First-principles data

Calculations on cubic Hf3N4 (space group I-43d) (+2% biaxial strain in the (111) plane) with DFT (PBE) yield an a-axis lattice constant of 6.767 Å, a ρ of 12.69 g cm⁻³, a mean distance to the closest neighbouring atom of 2.179 Å, a min. N–1NN distance of 2.174 Å, a longest N bond length in the first coordination shell of 2.682 Å and a strain perpendicular to the (111) plane of -1.532 %. In the lab, unstrained Hf3N4 (I-43d) shows a = 6.702 Å (powder). In the lab, unstrained Hf3N4 (cubic (c-Hf3N4), I-43d) shows a density of 13.06 g/cm³.
With r2SCAN meta-GGA, we obtain for Cd4Se3Te (space group P3m1) an a-axis lattice constant of 4.415 Å, a unit cell dimension c of 14.41 Å, a ρ of 5.559 g cm⁻³, a mean distance to the closest neighbouring atom of 2.678 Å, a min. Se–1NN distance of 2.653 Å and a longest Se bond length in the first coordination shell of 2.680 Å.
With DFT (PBE), we obtain for VCrRh2B2 (space group P-62m) an a-axis lattice constant of 8.817 Å and a unit cell dimension c of 2.860 Å.
With DFT (PBE), we obtain for intermetallic V2MnNi3Ga2 (space group Pn-3m) an a-axis lattice constant of 5.787 Å.
Calculations on iron monoxide (space group I-4m2) with DFT-LDA yield an a-axis lattice constant of 3.107 Å, a unit cell dimension c of 4.225 Å, a ρ of 5.850 g cm⁻³ and a mean distance to the closest neighbouring atom of 1.879 Å. In the lab, FeO (wüstite, Fm-3m) shows a density of 5.9 g/cm³.
With DFT (PBEsol), we obtain for InNbC2 (space group P63mc) (-3% biaxial strain in the (0001) plane) an a-axis lattice constant of 3.456 Å, a unit cell dimension c of 11.31 Å, a ρ of 6.583 g cm⁻³, a mean distance to the closest neighbouring atom of 2.033 Å, a min. In–1NN distance of 2.163 Å and a longest In bond length in the first coordination shell of 2.277 Å.
With r2SCAN meta-GGA, we obtain for ordered Cu2Sb0.25As0.75 (space group Amm2) an a-axis lattice constant of 3.822 Å, a unit-cell parameter b of 7.696 Å, a unit cell dimension c of 11.87 Å, a ρ of 8.129 g cm⁻³, a mean distance to the closest neighbouring atom of 2.488 Å and a min. Cu–1NN distance of 2.460 Å.
With DFT (PBE), we obtain for GaAlN2 (space group P3m1) (+1.5% uniaxial strain along [0001]) an a-axis lattice constant of 3.164 Å, a unit cell dimension c of 20.87 Å, a ρ of 4.579 g cm⁻³, a mean distance to the closest neighbouring atom of 1.932 Å, a min. Ga–1NN distance of 1.951 Å and a longest Ga bond length in the first coordination shell of 2.002 Å.